First-principles data

crystal; space group; case; method; remark; result; experimental value
Ga3Te2Se; Cm; -; PBE+D3(BJ); -; mh* (harmonic average over directions) 0.345 m_e; -
4H-CdI2; -; freestanding sheet, 2 layers thick; r2SCAN+D4; -; mh* (harmonic average over directions) 0.647 m_e; -
ordered Na2Se2.5S0.5; Cm; -; DFT-PBEsol; -; "mh* (harmonic average over directions) 0.406 m_e; ΔE_mix vs. Cmc21 Na2S3 and Cmc21 Na2Se3 18.22 meV/atom"; -
Sb2OS2; C2/m; freestanding sheet, 2 layers thick; optB88-vdW; doubtful; mh* (harmonic average over directions) 1.336 m_e; -
GaAlS3; R3c; -; DFT-PBE; -; mh* (harmonic average over directions) 0.635 m_e; -
MgGeCSe; Pmm2; -; BLYP; doubtful; mh* (harmonic average over directions) 0.601 m_e; -
hexagonal MoTe2; -; -; GLLB-SC; doubtful; mh* (harmonic average over directions) 0.713 m_e; -
InScY2N4; I-4m2; -; DFT-PBE; -; mh* (harmonic average over directions) 0.423 m_e; -
Sc2GeSiO7; Cm; -; DFT-PBEsol; doubtful; mh* (harmonic average over directions) 2.843 m_e; -
GaIn2AlSc2N6; C2; -; DFT-PBE; -; mh* (harmonic average over directions) 0.499 m_e; -
Ge3Si3P4As2; Cm; -; PBE+D3(BJ); -; mh* (harmonic average over directions) 0.315 m_e; -
ordered In0.5Al1.5O3; R3; -; PBE+D3; -; mh* (harmonic average over directions) 2.101 m_e; -
CsRb5Au2Ge8; Pmm2; -; DFT-PBEsol; doubtful; mh* (harmonic average over directions) 0.480 m_e; -
GaAlSc2O6; R3; -; WC; doubtful; mh* (harmonic average over directions) 1.293 m_e; -
LiI3O8; P-4; -; DFT-PBE; doubtful; mh* (harmonic average over directions) 3.252 m_e; -
3R-WS2; R3m; -; LDA (VWN); -; mh* (harmonic average over directions) 0.620 m_e; WS2 (single layer, P63/mmc): hole mass 0.39 m_e (monolayer, film, 300 K, parabolic fit of ARPES bands)
Hg2MgTe3; I-4m2; -; DFT-r2SCAN; -; mh* (harmonic average over directions) 0.131 m_e; -
PbCdTe2; R3m; -; PBE+D3; -; mh* (harmonic average over directions) 0.390 m_e; -
AlGaHgTe4; C2; -; DFT-PBEsol; -; mh* (harmonic average over directions) 0.209 m_e; -
LuAlO3; R3c; -; mBJ; doubtful; mh* (harmonic average over directions) 2.078 m_e; -
InAlO3; R3c; -; DFT-PBE; doubtful; mh* (harmonic average over directions) 2.648 m_e; -
Hf2PbBaO6; P4/mmm; -; DFT-PBE; doubtful; mh* (harmonic average over directions) 1.681 m_e; -
GaScMgO4; R3m; -; DFT-PBEsol; -; "mh* (harmonic average over directions) 1.454 m_e; Hill shear modulus 67.81 GPa; Hill-averaged Young's modulus 179.1 GPa; elastic constant C11 264.1 GPa; elastic constant C12 137.5 GPa"; -
Hf4Bi2NaKO12; Pmm2; -; DFT-PBE; -; mh* (harmonic average over directions) 1.750 m_e; -
germanane (GeH); P-3m1; -; DFT (LDA); -; mh* (harmonic average over directions) 0.100 m_e; -
GaAlZnSe4; I-4; -; DFT-PBEsol; -; mh* (harmonic average over directions) 0.333 m_e; -
In3Se2S; Cm; -; DFT (LDA); doubtful: the gap is so narrow that the bands may be inverted; mh* (harmonic average over directions) 0.092 m_e; -
Si3H; P-3m1; freestanding sheet, 2 layers thick; DFT (LDA); -; mh* (harmonic average over directions) 0.220 m_e; -
BiSb3Se2Te4; Cm; freestanding sheet, layer count 1; PBEsol+D3(BJ); doubtful; mh* (harmonic average over directions) 0.212 m_e; -
CdI2-type PtO2; -; freestanding sheet, layer count 1; r2SCAN+D3(BJ); doubtful; mh* (harmonic average over directions) 3.042 m_e; -
SnSiGe2O8; Pmmm; -; DFT-PBE; -; "mh* (harmonic average over directions) 1.636 m_e; ΔE_mix vs. Pmmm SnSi3O8 and Pmmm SnGe3O8 35.57 meV/atom"; -
Sn2SiGeO8; Immm; -; DFT-PBEsol; -; "mh* (harmonic average over directions) 1.342 m_e; Hill shear modulus 114.5 GPa; Hill-averaged Young's modulus 293.6 GPa; max. Γ phonon freq. (computed cell) 800.4 cm-1; ΔE_mix vs. Cmmm SnGeO4 and Cmmm SnSiO4 2.640 meV/atom; ν (Hill average) 0.282"; -